DFT results

DFT (LDA) predicts that HgInI (F-43m) has an E_f of -0.31 eV per atom.

r²SCAN+D3(BJ)-ATM+SOC gives La2Mg3Ba (P4/mmm) a near-Fermi-level density of states (DOS, window half-width ≈ 0.2 eV) of 0.903 states/eV per atom.

DFT-r2SCAN gives CuSc3O6 (P-1) a length of lattice vector a of 3.259 angstrom, a unit cell dimension b of 5.135 angstrom, a c-axis lattice parameter of 6.605 angstrom, a crystallographic density D_x of 4.525 g/cm^3, an average nearest-neighbour interatomic distance of 1.949 angstrom and a shortest center-to-vertex distance in the Sc coordination polyhedron of 2.059 angstrom.

DFT-HSE06 predicts that SnPb4Te5 (C2/m) has a computed energy gap of 0.92 eV. Experiment gives Pb0.8Sn0.2Te (alloy, Fm-3m) a band gap of 0.21 eV (300 K, p-type, electrolyte contact, near-surface region, capacitance-voltage extrapolation).

MEAM (force field) predicts that A15 Fe (Pm-3n) (-1.2% biaxial strain in the (001) plane) has a cell volume per atom of 11.8 Å³ per atom. Measurements on unstrained Fe (Im-3m) find a volume of 11.70 Å³/atom (8 K, diffraction).

DFT-r2SCAN predicts that Ga3In3N5As (P3m1) has a cell volume per atom of 15.1 Å³ per atom.

DFT-PBEsol gives SnRu (Pm-3m) (remark: without LO-TO splitting) a top zone-centre optical mode of 165 1/cm.

BLYP gives CdScNaH6 (P-6) an E_f of -0.25 eV per atom.

AM05 gives Ba3GeO (Pm-3m) a maximum zone-centre vibrational frequency of the computational cell of 306.4 1/cm.

MACE-MPA-0 (machine-learned potential) predicts that Ga3Au6NbTa2 (Cmmm) (remark: doubtful: the cell is unstable against strain in DFT) has a compression modulus of 123 GPa.

HSE12s gives SrTiPt (P4/nmm) (remark: without LO-TO splitting) a top zone-centre optical mode of 277 1/cm.

DFT-PBEsol predicts that MgSr2Te3 (P-3m1) has a wavenumber of the lowest-lying optical phonon at the Brillouin zone centre (negative if imaginary) of 61.43 1/cm, a mean high-frequency relative permittivity of 7.029, a direction-averaged lattice contribution to the thermal conductivity at 300 K of 2.340 W m-1 K-1, a basal-plane (⊥ c) lattice thermal conductivity at T = 300 K of 2.070 W m-1 K-1, a κ_L along the c axis at 300 K of 2.881 W m-1 K-1 and a mean phonon thermal conductivity κ_ph at 300 K, excluding phonon-isotope scattering of 2.368 W m-1 K-1.

DFT-PBEsol predicts that Ni2Ge (P63/mmc) (under biaxial strain of -1% in the (11-20) plane) has a cell volume per atom of 11.3 Å³ per atom.

DFT-r2SCAN predicts that AgPO3 (C2/m) has a cell volume per atom of 10.9 Å³ per atom. Measurements on AgPO3 (P21/c) find a volume of 13.11 Å³/atom (diffraction).

HSE06+BSE gives Li2O (Pnma) (+2.4% biaxial strain parallel to (001), zero out-of-plane strain) a binding energy of the first direct exciton of 0.910 eV, an energy of the lowest optically active exciton of 6.194 eV and a BSE refractive index at 589 nm of 1.819. In the lab, unstrained Li2O (Fm-3m) shows a refractive index of 1.64 (at 590 nm).

DFT-PBEsol predicts that ZnN6 (C2) (under biaxial strain of -1.6% in the (001) plane) has a static relative permittivity of 5.3.

SG4 gives Ti3SiC (Pm-3m) (at the lattice parameters of Ti3GaC) a near-Fermi-level density of states (DOS, window half-width ≈ 0.2 eV) of 0.994 states/eV per atom.

DFT-r2SCAN gives K2AlO2F (P-3m1) an E_f of -2.58 eV per atom.

PET-OMat-S+D3(BJ) (machine-learned potential) gives LiTaOsSi (F-43m) an E_f of -0.55 eV per atom.

DFT-PBEsol gives SnMoZr6 (Pm-3) a wavenumber of the lowest-lying optical phonon at the Brillouin zone centre (negative if imaginary) of -50.25 1/cm.

DFT-PBEsol predicts that CsNaSeO4 (I-4) has an E_f of -1.42 eV per atom.

MACE-MPA-0 (machine-learned potential) gives ZnZrY2 (P4mm) a cell volume per atom of 25.3 Å³ per atom.

PBE0 predicts that AgBaSb (P63/mmc) (remark: doubtful: the step to a band edge, which was taken from another method's bands, may not hold here) has a computed energy gap of 1.23 eV.

DFT-HSE06 predicts that Ti2N2O (I4/mmm) has a computed energy gap of 1.74 eV.

DFT-r2SCAN gives Ru4NiCo (P4/mmm) a near-Fermi-level density of states (DOS, window half-width ≈ 0.2 eV) of 1.130 states/eV per atom.

HSE06+D3 gives PtHfSSe3 (P3m1) (under biaxial strain of +4.5% in the (0001) plane) a computed lowest direct bandgap of 1.398 eV, an E(ε) − E(0) of 46.12 meV atom⁻¹ and a mean in-plane normal stress in the tension-positive convention of 6.893 GPa.

DFT (LDA) gives ordered CuInS0.5TeSe0.5 (P1) a cell volume per atom of 25.0 Å³ per atom.

DFT-r2SCAN gives SiGeN2O (P1) (under biaxial strain of +0.75% in the (001) plane) a wavenumber of the lowest-lying optical phonon at the Brillouin zone centre (negative if imaginary) of 150.9 1/cm.

PET-MAD-S 1.6 (machine-learned potential) predicts that AlMoTaTi3 (I4/mmm) has a compression modulus of 132 GPa.

r²SCAN+rVV10 predicts that BP (P-6m2) (uniaxially strained by -3% along [1-100], zero transverse strain) has a wavenumber of the lowest-lying optical phonon at the Brillouin zone centre (negative if imaginary) of 38.68 1/cm.

DFT-r2SCAN predicts that SnTi4AgC2 (P-6m2) has a room-temperature resistivity of 39.3 μΩ·cm.

r²SCAN+SOC gives ZnNiLa2C (P4/mmm) a cell volume per atom of 21.1 Å³ per atom.